tetragonal In₃AuTi₄ [P4/mmm, No. 123] was studied in SevenNet-l3i5 (machine-learned potential), where its mean atomic volume equals 18.8 Å³ per atom.

Within Stillinger-Weber (force field), 4H-ZnS [P63mc] (+1.8% shear strain between [0001] and [1-100]) is found to have a total energy per atom referenced to zero strain of 0.413 meV per atom and a shearing stress of 0.378 GPa.

When unstrained Ti2AlN (P63/mmc) is measured, a = 2.989, c = 13.614 Å (powder). When unstrained Ti2AlN (hexagonal H phase, P63/mmc) is measured, the density is 4.31 g/cm³ (298 K, calculated from lattice parameters). Ti2AlN [P63/mmc] (-1.6% uniaxial strain along [0001]) was studied in r²SCAN, where its lattice parameter a equals 2.992 Å, its c-axis lattice parameter equals 13.39 Å, its mass density equals 4.372 g/cm3, its average nearest-neighbour interatomic distance equals 2.257 Å, its shortest Ti nearest-neighbour distance equals 2.079 Å and its d_max from Ti to its first coordination shell equals 2.079 Å.

cubic Ga₂Rh [Fm3̄m, No. 225] was studied in PET-OMat-S (machine-learned potential), where its mean atomic volume equals 17.3 Å³ per atom.

Within RPA@r²SCAN, trigonal AlSc₂InO₅ [P3m1, No. 156] is found to have a formation energy per atom of -2.93 eV/atom.

tetragonal Ni₃Pd₂PtCo₄ [P4mm, No. 99] (at 5 GPa) was studied in r²SCAN, where its near-Fermi-level density of states (DOS, window half-width ≈ 0.2 eV) equals 0.847 states/eV per atom, its spin polarization near the Fermi level equals -62.10 % and its maximum local spin moment equals 2.093 μ_B.

Within r²SCAN, monoclinic CuSrBaAsO [Pm, No. 6] (Pm order with 64% unlike pairs) is found to have a mean atomic volume of 23.0 Å³ per atom.

Within GGA-PBEsol, hexagonal Co₃Ta [P6₃/mmc, No. 194] is found to have an elastic constant C33 of 519.8 GPa, an elastic constant C44 of 126.6 GPa, a polycrystalline Poisson's ratio ν (Hill average) of 0.285, a longitudinal sound speed in the polycrystalline material of 5.986 km/s, a polycrystalline transverse sound velocity of 3.280 km/s and a Debye characteristic temperature from elastic data of 481.6 K.

Within HSE, rhombohedral Mn₂Mg₂S₃Se [R3m, No. 160] (remark: not the ground state) is found to have a formation energy per atom of -1.31 eV/atom.

monoclinic FeRuP₄ [P2/m, No. 10] was studied in GGA-PBEsol, where its mean atomic volume equals 13.3 Å³ per atom.

Within GGA-PBEsol, hexagonal SnCoTa [P6̄2m, No. 189] is found to have a formation energy per atom of -0.08 eV/atom.

tetragonal PbSiAs₂ [I4̄2d, No. 122] was studied in r²SCAN, where its mean atomic volume equals 25.2 Å³ per atom.